Simulation summary

delafossite AgInO$_{2}$, (01$\bar{1}$2)-oriented surface / r2SCAN+rVV10 / semilocal electron affinity χ = E$_{vac}$ − E$_{C}$: 4.89 eV / depth of the valence band maximum below the vacuum level in semilocal DFT: 5.65 eV
Na$_{2}$Sc$_{2}$B$_{2}$TeO$_{10}$ in P2$_{1}$/c / r2SCAN / atomic volume: 11 Å³ per atom
Hf2Al4C5 in R-3m, interstitial Zn / r2SCAN (remark: with one Al atom pushed out of its site, with the framework broken) / binding energy of a single interstitial Zn atom: -1.49 eV
Y$_{36}$WMo$_{5}$O$_{72}$ in P$\bar{1}$ / r2SCAN / calculated electronic band gap: 2.6 eV
RuNbO$_{4}$ in C2/m / r2SCAN / ΔE$_{f}$: -2.1 eV/atom
CsSb$_{3}$O$_{8}$ in C2/c / DD-r2SCANH with spin-orbit coupling / DD-r2SCANH minimum direct gap minus fundamental gap: 0.00 eV
VSi$_{17}$N$_{24}$ in Pm / r2SCAN / modulus of elasticity in shear: 121 GPa / Young modulus: 313 GPa
LiDyO$_{2}$ in P2$_{1}$/c / r2SCAN / ΔE$_{f}$: -3.2 eV/atom
TiGeO4 in Cmmm / derived from r2SCAN, and from the RPA on the lowest face (on RPBE's orbitals, with r2SCAN's relaxation) / RPA Griffith toughness: 0.763 MPa √m
Ba$_{3}$Lu$_{2}$O$_{6}$ in I4/mmm / G0W0 with spin-orbit coupling / calculated electronic band gap: 4.1 eV
NaPrSe2 in R-3m, interstitial Fe / r2SCAN+rVV10 (remark: 4f moments left out) / ΔV on adding one Fe atom: 0.5 Å3 / change in total magnetic moment of the cell on adding one Fe atom: 2.02 μ_B
ScCu3 in Pm-3m / r2SCAN / mass density: 6.85 g cm⁻³ / E$_{compound}$ − E$_{competing}$ phases: 208 meV atom⁻¹ / cohesion energy: 3.95 eV/atom / DOS at the Fermi level: 0.61 per eV per atom
β-Ga$_{2}$O$_{3}$, interstitial As / the study of a defect (r2SCAN, against HSE06's band edges, with one trapped carrier's self-interaction removed) / defect formation energy for a midgap Fermi level, minimized over the allowed atomic chemical potentials: 3.57 eV / interstitial formation energy at mid-gap (elemental reference): 3.57 eV
hexagonal LaPO$_{4}$ / r2SCAN+rVV10 / atomic volume: 16 Å³ per atom; vs expt.: LaPO4 (P21/c): volume 12.74 Å³/atom (diffraction)
ScMoO2 in P21/m, no spin / r2SCAN / mass density: 5.34 g cm⁻³ / cohesion energy: 6.44 eV/atom / DOS at the Fermi level: 0.07 per eV per atom
dhcp La in P6$_{3}$/mmc, (10$\bar{1}$1)-oriented surface / r2SCAN+rVV10 / work function Φ: 3.1 eV; vs expt.: La (P63/mmc): work function 3.4 eV (polycrystal, preferred literature value)
corundum-type Mg$_{4}$Ta$_{2}$O$_{9}$ / HSE06 / HSE06 Fermi surface complexity factor for electrons: 0.9 / m$_{e}$* (HSE06, lightest direction): 1.02 mₑ / HSE06 electron effective mass along the heaviest direction: 1.69 mₑ / smallest HSE06-calculated vertical energy difference between the electron band and the next band near the CB edge: 0.22 eV / assured electron complexity factor (HSE06): 0.9 / assured conduction-band density of states effective mass at the HSE06 level: 1.30 mₑ
RbNa$_{2}$CrO$_{4}$ in I$\bar{4}$2m / r2SCAN+U / modulus of elasticity in shear: 21 GPa / Young modulus: 56 GPa
Sc4CoGe8 in Pmm2, (112) surface, no spin / PBEsol / γ$_{surf}$: 1.2 J/m2
ErHf$_{3}$N$_{4}$ in Pm$\bar{3}$m / r2SCAN / ΔE$_{f}$: -1.9 eV/atom
Li$_{2}$GeS$_{3}$ in Cmc2$_{1}$ / r2SCAN / modulus of elasticity in shear: 18 GPa / Young modulus: 46 GPa
Ca$_{5}$Ni$_{2}$Sb in I4/mcm / PBEsol / modulus of elasticity in shear: 20 GPa / Young modulus: 50 GPa
Ba$_{2}$Cu$_{2}$Cd$_{2}$S$_{5}$ in C2/m, (100)-oriented surface / r2SCAN / γ$_{surf}$: 0.5 J/m2
LaAgF$_{4}$ in P$\bar{6}$ / r2SCAN / ΔE$_{f}$: -3.4 eV/atom
ordered Mg$_{0.75}$Zn$_{0.25}$S in I$\bar{4}$2m / r2SCAN / atomic volume: 22 Å³ per atom
In$_{24}$ReAs$_{7}$Se$_{24}$ in P1 / r2SCAN+rVV10 (remark: the magnetic order is undecided) / maximum local moment m$_{max}$: 1.35 μ_B / μ_0M_s: 0.01 T / energy change from FM to the most stable non-FM ordering: -1 meV per magnetic atom
ZnSnBi$_{2}$ in I$\bar{4}$2d, (001)-oriented surface / r2SCAN+rVV10 / γ$_{surf}$: 0.6 J/m2
Ba4Mo3O10 in I4/mmm, (001) surface / the study of adsorption in HSE06+D4 (starting from r2SCAN's structures) / HSE06-D4 adsorption energy of OH: -0.56 eV
Mg$_{18}$Zn$_{8}$FeO$_{27}$ in C2/m, (100)-oriented surface / r2SCAN / γ$_{surf}$: 1.0 J/m2
Ba$_{12}$La$_{7}$LuTi$_{8}$Nb$_{8}$O$_{60}$ in P3m1 / HSE06 / calculated electronic band gap: 4.0 eV
CeCuPN in P4/nmm / r2SCAN / mass density: 6.50 g cm⁻³ / E$_{compound}$ − E$_{competing}$ phases: 97 meV atom⁻¹ / cohesion energy: 5.06 eV/atom / DOS at the Fermi level: 0.43 per eV per atom
MgTi3N4 in Pm-3m, (100) surface / the study of adsorption in HSE06+D4 (starting from r2SCAN's structures) (remark: on one of two sides that nearly tie) / ΔE$_{ads}$ of O (HSE06-D4): -0.054 eV